r2SCAN gives cubic KNbO3 a shear modulus of a randomly oriented polycrystal of 125 GPa, an isotropic Young's modulus of 310 GPa, an isotropic Poisson ratio ν of 0.236, a C11 of 425 GPa, a C12 of 80.8 GPa and a C13 of 80.8 GPa. When it is measured, the C11 is 255 GPa (cubic, high-temperature cubic phase) and the C12 is 80 GPa (cubic, high-temperature cubic phase).

optB86b-vdW predicts that MnB4 [P21/c] has a shear modulus of a randomly oriented polycrystal of 239 GPa, an isotropic Young's modulus of 555 GPa, an isotropic Poisson ratio ν of 0.163, a C11 of 524 GPa, a C12 of 89.3 GPa and a C13 of 103 GPa.

AM05 predicts that NZP-type RbTi2(PO4)3 has a shear modulus of a randomly oriented polycrystal of 59.0 GPa, an isotropic Young's modulus of 152 GPa, an isotropic Poisson ratio ν of 0.288, a C11 of 170 GPa, a C12 of 68.4 GPa and a C13 of 100 GPa.

vdW-DF-cx gives rock-salt NbC [#225] a shear modulus of a randomly oriented polycrystal of 214 GPa, an isotropic Young's modulus of 524 GPa, an isotropic Poisson ratio ν of 0.224, a C11 of 710 GPa, a C12 of 120 GPa and a C13 of 120 GPa. In experiments on it, the shear modulus is 188 GPa (B1, 300 K), the Young's modulus is 580 GPa, the Poisson's ratio is 0.22 (298 K), the C11 is 620 GPa (rock salt, single crystal) and the C12 is 200 GPa (rock salt, single crystal).

r2SCAN gives BiCuOSe [P4/nmm] a shear modulus of a randomly oriented polycrystal of 33.2 GPa, an isotropic Young's modulus of 88.4 GPa, an isotropic Poisson ratio ν of 0.329, a C11 of 155 GPa, a C12 of 64.7 GPa and a C13 of 61.2 GPa. Experimentally, it has a Young's modulus of 78.8 GPa (powder, 300 K) and a Poisson's ratio of 0.25 (298 K).

B3LYP predicts that rock-salt YbSe [#225] has a shear modulus of a randomly oriented polycrystal of 34.4 GPa, an isotropic Young's modulus of 82.4 GPa, an isotropic Poisson ratio ν of 0.200, a C11 of 105 GPa, a C12 of 16.1 GPa and a C13 of 16.1 GPa.

r²SCAN+D3 gives Be3Mn4Si3O12S [P-43n] (remark: D3 may have made this false) a shear modulus of a randomly oriented polycrystal of 45.6 GPa, an isotropic Young's modulus of 122 GPa, an isotropic Poisson ratio ν of 0.337, a C11 of 172 GPa, a C12 of 101 GPa and a C13 of 101 GPa.

revPBE gives Eu3Fe5O12 [#230] a shear modulus of a randomly oriented polycrystal of 55.2 GPa, an isotropic Young's modulus of 144 GPa, an isotropic Poisson ratio ν of 0.300, a C11 of 194 GPa, a C12 of 82.9 GPa and a C13 of 82.9 GPa. Experiment gives Eu3Fe5O12 (Ia-3d) a shear modulus of 74.5 GPa (garnet, 298 K, Hill average of single-crystal stiffnesses), a Young's modulus of 192.6 GPa (garnet, 298 K, Hill average of single-crystal stiffnesses), a Poisson's ratio of 0.293 (garnet, 298 K, Hill average of single-crystal stiffnesses), a C11 of 251 GPa (garnet) and a C12 of 107 GPa (ultrasonic velocities).

RPBE gives wurtzite BeO [#186] a shear modulus of a randomly oriented polycrystal of 149 GPa, an isotropic Young's modulus of 357 GPa, an isotropic Poisson ratio ν of 0.200, a C11 of 410 GPa, a C12 of 108 GPa and a C13 of 77.7 GPa. In experiments on BeO (P63mc), the shear modulus is 145 GPa (ceramic, Thermalox grade, sample density 2.84 g/cm3), the Young's modulus is 300 GPa (ceramic of density 2.80), the Poisson's ratio is 0.26 (ceramic), the C11 is 470 GPa (bromellite), the C12 is 126.5 GPa (bromellite, single crystal) and the C13 is 88.5 GPa (at room temperature, on a single crystal).

BEEF-vdW predicts that hexagonal close-packed Zr has a shear modulus of a randomly oriented polycrystal of 37.1 GPa, an isotropic Young's modulus of 98.5 GPa, an isotropic Poisson ratio ν of 0.327, a C11 of 150 GPa, a C12 of 62.5 GPa and a C13 of 65.6 GPa. In experiments on Zr (P63/mmc), the shear modulus is 35 GPa (hcp), the Young's modulus is 96.5 GPa (297 K, crystal bar), the Poisson's ratio is 0.34 (polycrystal, crystal bar), the C11 is 144 GPa (hexagonal, single crystal, 298 K), the C12 is 72.8 GPa (single crystal, ultrasonic) and the C13 is 65.3 GPa (single crystal, 298 K).

r2SCAN predicts that Ba4Ru3O10 [#64] has a shear modulus of a randomly oriented polycrystal of 48.6 GPa, an isotropic Young's modulus of 127 GPa, an isotropic Poisson ratio ν of 0.305, a C11 of 185 GPa, a C12 of 77.0 GPa and a C13 of 68.3 GPa.

PBEsol gives awaruite (FeNi3) a shear modulus of a randomly oriented polycrystal of 110 GPa, an isotropic Young's modulus of 283 GPa, an isotropic Poisson ratio ν of 0.291, a C11 of 317 GPa, a C12 of 180 GPa and a C13 of 180 GPa. Experimentally, it has a C11 of 246 GPa (298 K) and a C12 of 153.8 GPa (rectangular parallelepiped resonance).

HSE06 gives delta′-LiAl3 [#221] a shear modulus of a randomly oriented polycrystal of 47.0 GPa, an isotropic Young's modulus of 114 GPa, an isotropic Poisson ratio ν of 0.218, a C11 of 148 GPa, a C12 of 27.8 GPa and a C13 of 27.8 GPa.

r²SCAN+D4 gives CsMnBr3 [#194] a shear modulus of a randomly oriented polycrystal of 7.82 GPa, an isotropic Young's modulus of 20.3 GPa, an isotropic Poisson ratio ν of 0.297, a C11 of 30.6 GPa, a C12 of 10.5 GPa and a C13 of 6.3 GPa.

r²SCAN+rVV10 gives RbTiO(PO4) [Pna21] a shear modulus of a randomly oriented polycrystal of 56.8 GPa, an isotropic Young's modulus of 142 GPa, an isotropic Poisson ratio ν of 0.246, a C11 of 173 GPa, a C12 of 45.4 GPa and a C13 of 51.1 GPa.

vdW-DF3-opt2 gives NaMgF3 [Pnma] a shear modulus of a randomly oriented polycrystal of 43.8 GPa, an isotropic Young's modulus of 110 GPa, an isotropic Poisson ratio ν of 0.250, a C11 of 141 GPa, a C12 of 42.0 GPa and a C13 of 51.2 GPa. In experiments on it, the shear modulus is 46.7 GPa (single crystal, Brillouin spectroscopy).

rev-vdW-DF2 predicts that Na2Mg(CO3)2 [R-3] has a shear modulus of a randomly oriented polycrystal of 38.9 GPa, an isotropic Young's modulus of 98.8 GPa, an isotropic Poisson ratio ν of 0.271, a C11 of 176 GPa, a C12 of 47.2 GPa and a C13 of 31.7 GPa.

PBE predicts that C14 TiCr2 has a shear modulus of a randomly oriented polycrystal of 72.1 GPa, an isotropic Young's modulus of 193 GPa, an isotropic Poisson ratio ν of 0.337, a C11 of 314 GPa, a C12 of 139 GPa and a C13 of 145 GPa.

B3LYP gives CsCl-type MgAg a shear modulus of a randomly oriented polycrystal of 30.6 GPa, an isotropic Young's modulus of 78.4 GPa, an isotropic Poisson ratio ν of 0.282, a C11 of 82.5 GPa, a C12 of 48.6 GPa and a C13 of 48.6 GPa. In the lab, MgAg (Pm-3m) shows a C11 of 84 GPa (B2, single crystal, 298 K) and a C12 of 56 GPa (B2, single crystal, 298 K).

r2SCAN predicts that NH4Cl [#215] has a shear modulus of a randomly oriented polycrystal of 14.3 GPa, an isotropic Young's modulus of 36.2 GPa, an isotropic Poisson ratio ν of 0.271, a C11 of 47.4 GPa, a C12 of 15.8 GPa and a C13 of 15.8 GPa.

PBEsol gives spinel-type K2Zn(CN)4 a shear modulus of a randomly oriented polycrystal of 4.60 GPa, an isotropic Young's modulus of 12.7 GPa, an isotropic Poisson ratio ν of 0.381, a C11 of 26.0 GPa, a C12 of 13.7 GPa and a C13 of 13.7 GPa.

RPBE predicts that carobbiite (KF) has a shear modulus of a randomly oriented polycrystal of 14.0 GPa, an isotropic Young's modulus of 35.0 GPa, an isotropic Poisson ratio ν of 0.245, a C11 of 43.3 GPa, a C12 of 12.6 GPa and a C13 of 12.6 GPa. In the lab, it shows a shear modulus of 16.4 GPa (single crystal, Voigt-Reuss-Hill average of single-crystal constants), a Young's modulus of 41 GPa, a Poisson's ratio of 0.275 (NaCl structure, polycrystal, 298 K, Voigt-Reuss-Hill average of single-crystal constants, from single-crystal elastic constants), a C11 of 65.6 GPa (NaCl structure, single crystal, 298 K, adiabatic, ultrasonic) and a C12 of 15.2 GPa (single crystal, 300 K).

r²SCAN+rVV10 gives ErPdBi [#216] a shear modulus of a randomly oriented polycrystal of 44.6 GPa, an isotropic Young's modulus of 116 GPa, an isotropic Poisson ratio ν of 0.296, a C11 of 149 GPa, a C12 of 67.1 GPa and a C13 of 67.1 GPa. Measurements on it find a Young's modulus of 110 GPa (half-Heusler, polycrystal, PEM).

PBE gives KPb2Cl5 [P21/c] (remark: it relaxed far from the starting structure) a shear modulus of a randomly oriented polycrystal of 9.05 GPa, an isotropic Young's modulus of 22.8 GPa, an isotropic Poisson ratio ν of 0.261, a C11 of 33.4 GPa, a C12 of 9.3 GPa and a C13 of 15.1 GPa. When it is measured, the shear modulus is 11.1 GPa (monoclinic, G55 component) and the Young's modulus is 29.9 GPa (E1, approximate).

r²SCAN+rVV10 gives YAG (Y3Al5O12) [#230] a shear modulus of a randomly oriented polycrystal of 114 GPa, an isotropic Young's modulus of 286 GPa, an isotropic Poisson ratio ν of 0.251, a C11 of 342 GPa, a C12 of 116 GPa and a C13 of 116 GPa. Experiment gives Y3Al5O12 (Ia-3d) a shear modulus of 113 GPa, a Young's modulus of 283 GPa (single crystal, 295 K, from measured single-crystal elastic constants), a Poisson's ratio of 0.25 (single crystal), a C11 of 333 GPa (cubic) and a C12 of 110.7 GPa (garnet, single crystal, 298 K).

revPBE predicts that h-LuMnO3 [#185] has a shear modulus of a randomly oriented polycrystal of 71.0 GPa, an isotropic Young's modulus of 184 GPa, an isotropic Poisson ratio ν of 0.294, a C11 of 206 GPa, a C12 of 98.9 GPa and a C13 of 113 GPa.

r2SCAN predicts that double hexagonal close-packed La has a shear modulus of a randomly oriented polycrystal of 12.1 GPa, an isotropic Young's modulus of 30.9 GPa, an isotropic Poisson ratio ν of 0.274, a C11 of 40.0 GPa, a C12 of 18.1 GPa and a C13 of 10.8 GPa. As measured, it has a shear modulus of 14.3 GPa (α, dhcp), a Young's modulus of 39 GPa (298 K) and a Poisson's ratio of 0.288 (A3 (hexagonal)).

vdW-DF-cx predicts that MnSiO3 clinopyroxene has a shear modulus of a randomly oriented polycrystal of 40.0 GPa, an isotropic Young's modulus of 104 GPa, an isotropic Poisson ratio ν of 0.294, a C11 of 133 GPa, a C12 of 57.5 GPa and a C13 of 57.9 GPa.

LDA gives filled skutterudite PrFe4P12 a shear modulus of a randomly oriented polycrystal of 131 GPa, an isotropic Young's modulus of 317 GPa, an isotropic Poisson ratio ν of 0.209, a C11 of 370 GPa, a C12 of 87.6 GPa and a C13 of 87.6 GPa.

PBE+U gives zircon-type ErVO4 a shear modulus of a randomly oriented polycrystal of 52.0 GPa, an isotropic Young's modulus of 138 GPa, an isotropic Poisson ratio ν of 0.327, a C11 of 238 GPa, a C12 of 48.7 GPa and a C13 of 85.5 GPa. In the lab, ErVO4 (I41/amd) shows a C11 of 256.6 GPa (Brillouin scattering), a C12 of 53 GPa (Brillouin scattering) and a C13 of 79 GPa (Brillouin scattering).

rev-vdW-DF2 gives Be2SiO4 [#148] a shear modulus of a randomly oriented polycrystal of 95.6 GPa, an isotropic Young's modulus of 244 GPa, an isotropic Poisson ratio ν of 0.274, a C11 of 312 GPa, a C12 of 135 GPa and a C13 of 86.3 GPa. Measurements on it find a shear modulus of 98.9 GPa (phenacite, single crystal, 298 K, isotropic average), a C11 of 341.9 GPa (phenacite, single crystal, 298 K), a C12 of 148 GPa and a C13 of 136 GPa (phenacite, single crystal, 298 K).

r²SCAN+D4 predicts that Sr(NO3)2 [Pa-3] has a shear modulus of a randomly oriented polycrystal of 14.7 GPa, an isotropic Young's modulus of 39.1 GPa, an isotropic Poisson ratio ν of 0.333, a C11 of 50.9 GPa, a C12 of 33.3 GPa and a C13 of 33.3 GPa. As measured, it has a shear modulus of 11.5 GPa (293 K, Hill average of single-crystal elastic constants), a Young's modulus of 30.9 GPa (293 K, Hill average of single-crystal elastic constants), a Poisson's ratio of 0.302 (298 K, Hill average of single-crystal elastic constants), a C11 of 42.55 GPa (293 K, ultrasonic) and a C12 of 29.21 GPa (293 K, ultrasonic).